Calculated properties

r2SCAN with independent particles and HSE06's gap, at long wavelengths gives ordered CdSnAs₀.₅P₁.₅ (C2, monoclinic) a long-wave birefringence by independent particles of 0.030 and a long-wave refractive index by independent particles of 3.25.
r2SCAN+rVV10, with independent particles gives PdTi3Se6 (R-3) a film's extinction coefficient k at 365 nm of 1.91 and a film's refractive index n at 365 nm of 2.57.
r²SCAN predicts that Sc₂SbS (P6₃/mmc, hexagonal) has a density of 4.75 g/cm³, an energy above competing phases of 50 meV/atom, a cohesive energy of 4.97 eV/atom and a states at Fermi level of 0.57 per eV per atom.
r²SCAN gives defect chalcopyrite cadmium indium telluride (I-4, tetragonal) a volume of 36.3 Å³ per atom. As measured, CdIn2Te4 (I-4) has a volume of 34.10 Å³/atom (diffraction).
r²SCAN predicts that Ba₅(BO₃)₃(CN) (C222₁, orthorhombic) has a volume of 16.3 Å³ per atom.
Boltzmann equation in r2SCAN predicts that antifluorite Mg2Ge (Fm-3m) has a ratio of the best direction's lattice thermal conductivity to the worst's at 300 K by the Boltzmann equation in r2SCAN of 1.00, a lattice thermal conductivity in its worst direction at 300 K by the Boltzmann equation in r2SCAN of 10.11 W/(m K), a mean width of the phonons, as a share of their frequency, in r2SCAN at 300 K of 1.1 % and a mean lattice thermal conductivity at 300 K by the Boltzmann equation in r2SCAN of 10.11 W/(m K). In experiments on it, the thermal conductivity is 0.1 W/(cm K) (298 K, modulated Angström method).
r²SCAN gives Y₄Ga₂O (Cmce, orthorhombic) (no spin) a formation energy of -1.32 eV per atom.
r²SCAN predicts that the (20-21) C14 TiZn₂ surface (P6₃/mmc, hexagonal) has a surface energy of 1.75 J/m².
r2SCAN+rVV10 gives Li2ZnSnS4 (Pc) a formation energy of -1.05 eV per atom.
r²SCAN gives the (101) Li₂MgCl₄ surface (Imma, orthorhombic) an ionization energy of 7.48 eV.
HSEsol gives CuAu-I-type GaSb₀.₅As₀.₅ an electronic permittivity of 12.79, a lowest optical vibration at Γ of 68 cm⁻¹ and a highest vibration at Γ, with the longitudinal shift of 267 cm⁻¹.
GGA-PBEsol predicts that L21 Au₂TiIn has a volume of 17.6 Å³ per atom. As measured, it has a volume of 17.38 Å³/atom (diffraction).
r²SCAN gives Mn₄FeAl₅ (P4/mmm, tetragonal) a magnetic moment of 0.00 μB per atom.
r²SCAN predicts that spinel cobalt gallate has a bulk modulus of 198 GPa.
r2SCAN, with independent particles gives LaPtGe (I4₁md, tetragonal) a film's extinction coefficient k at 365 nm of 2.06 and a film's refractive index n at 365 nm of 2.59.
r2SCAN+rVV10 gives a (100) slab of CsBrF₄ (cesium tetrafluorobromate) (Immm, orthorhombic) a surface energy of 0.18 J/m².
r²SCAN gives the (101) surface of YScSe3 (Pnma) a surface energy of 0.62 J/m².
r2SCAN+rVV10 gives Sc₄CoTe (Pnma, orthorhombic) (remark: the magnetic order is undecided) a magnetic moment of 0.00 μB per atom.
r2SCAN+rVV10 predicts that stannite-type Ag₂ZnGeS₄ has an electrons' distance to the next band at their edge of 1.96 eV, a holes' least distance to the next band, among the states near their edge of 0.00 eV, a hole mass in the lightest direction of 0.79 mₑ, a hole mass in the heaviest direction of 1.08 mₑ, a distance from the holes' edge to the other spin's of 0.00 eV and a holes' distance to the next band at their edge of 0.00 eV.
the Boltzmann equation for a metal (r2SCAN, scaled by Ziman's formula, with PBEsol's spin-orbit correction) predicts that Th₅As₄Te (R-3m, rhombohedral) (spin-orbit: if heavy) has a phonon-limited resistivity at 77 K by Ziman's formula in r2SCAN, with any correction for spin-orbit coupling of 7.58 μΩ cm.
optB86b-vdW gives HfBi₂H (R3m, rhombohedral) an exfoliation energy of 24.9 meV/Å².
phonons at Γ and the response to a field (r2SCAN+rVV10) predicts that Ba2SbBr (R-3m) has a static permittivity, as AMSET was given it of 13.2 and a polar phonon's effective energy of 16 meV.
r²SCAN predicts that Be₂C (beryllium carbide) (Fm-3m, cubic) has a formation energy of -0.29 eV per atom. Experiment gives it a formation enthalpy of -27.96 kcal/mol (298.15 K).
r2SCAN, for the best-conducting or the mean polarisation gives ZrGe₂ (zirconium digermanide) (Cmcm, orthorhombic) (remark: above a zero of ε1 at 0.66 eV that is too damped to count) an energy of the lowest plasmon for the best-conducting or the mean polarisation of 17.79 eV.
r²SCAN predicts that Hf₂In₄C₅ (R-3m, rhombohedral) has a shear modulus of 76 GPa and a Young's modulus of 192 GPa.
derived from AMSET without the carriers' screening of phonons (r2SCAN's bands fitted to HSE06's, with spin-orbit coupling), and from the phonons' Boltzmann equation (r2SCAN+rVV10) predicts that CsYZnTe3 (Cmcm) has a peak figure of merit with electrons at 600 K for the lattice scaled from 300 K of 0.431.
r²SCAN gives Sc₄Al₂O (I4/mmm, tetragonal) a volume of 19.4 Å³ per atom.
r²SCAN gives the (10-11) PbY₃N₂ surface (P6₃/mmc, hexagonal) a surface energy of 1.26 J/m².
r²SCAN predicts that HfTi₂N (C2/m, monoclinic) has a volume of 15.1 Å³ per atom.
Boltzmann equation in the hybrid HSE06 predicts that MgCN₂ (magnesium cyanamide) (R-3m, rhombohedral) (temperature: 300) has a mean lattice thermal conductivity at 300 K by the Boltzmann equation in HSE06 of 21.82 W/(m K), a lattice thermal conductivity in its worst direction at 300 K by the Boltzmann equation in HSE06 of 19.80 W/(m K), a ratio of the best direction's lattice thermal conductivity to the worst's at 300 K by the Boltzmann equation in HSE06 of 1.31, a mean width of the phonons, as a share of their frequency, at 300 K by the Boltzmann equation in HSE06 of 1.18 % and a share of the lattice thermal conductivity that is tunnelling between modes at 300 K by the Boltzmann equation in HSE06 of 1.19 %.
r²SCAN predicts that the (101) BaPd₄Sn₂ surface (I4/mcm, tetragonal) has a surface energy of 0.97 J/m².
r²SCAN predicts that CeHg₂Bi (P4/mmm, tetragonal) has a formation energy of -0.54 eV per atom.